With DFT (LDA), we obtain for ω-Zr a lattice constant a of 4.920 Å and a lattice constant c of 3.085 Å. In experiments on Zr (P6/mmm), a = 5.04, c = 3.132 Å (synchrotron X-ray diffraction).
With DFT-PBEsol, we obtain for rhombohedral perovskite LaAlO3 a lattice constant a of 5.353 Å, a lattice constant c of 13.04 Å, a density of 6.583 g/cm³, a mean distance to the nearest neighbour of 2.016 Å and a mean distance from Al to its 6 nearest neighbours of 1.899 Å. When it is measured, a = 3.791 Å (rhombohedral perovskite, pseudocubic cell) and the density is 6.532 g/cm³ (perovskite, from unit-cell volume).
With DFT-PBE, we obtain for α-Na2MgPb a lattice constant a of 5.144 Å, a lattice constant c of 10.21 Å, a density of 3.938 g/cm³, a mean distance to the nearest neighbour of 3.166 Å and a shortest distance between two atoms of 2.970 Å. As measured, it has a = 5.11 Å (single crystal, 293 K, single-crystal X-ray diffraction).
With DFT-PBEsol, we obtain for antimony at the silicon position (next to 3 C) in GeSi3C3Sn (space group P3m1) (1 out of 12) a lattice constant a of 3.406 Å, a lattice constant c of 11.45 Å, a mean distance from the doped site to its 3 nearest neighbours of 2.234 Å and a change in volume per atom of 2.834 %.
Calculations on a thin (110)-oriented layer of IrV (thickness ≈ 8 Å) with DFT-PBEsol yield a lattice constant a of 3.639 Å, a lattice constant b of 3.847 Å, a mean distance to the nearest neighbour of 2.593 Å and a height between the outermost atoms of 5.643 Å.
Calculations on tin at the gallium position (site 4 of 4) in ordered Ga0.8Al0.2P (space group R3m) (25% Sn-doped) with DFT-PBEsol yield a lattice constant a of 3.873 Å, a lattice constant c of 49.71 Å, a mean distance from the doped site to its 4 nearest neighbours of 2.621 Å and a change in volume per atom of 6.787 %.
Calculations on ZrPCl (space group P3m1) (biaxially strained by +2.4% in the (0001) plane) with PBE+D3(BJ) yield a lattice constant a of 3.744 Å and a lattice constant c of 5.867 Å.
With DFT-PBE, we obtain for silicon at the arsenic position in Tl3AsO4 (space group P63) (1 out of 4) a lattice constant a of 9.005 Å, a lattice constant c of 5.310 Å, a mean distance from the doped site to its 4 nearest neighbours of 1.655 Å and a change in volume per atom of -3.439 %.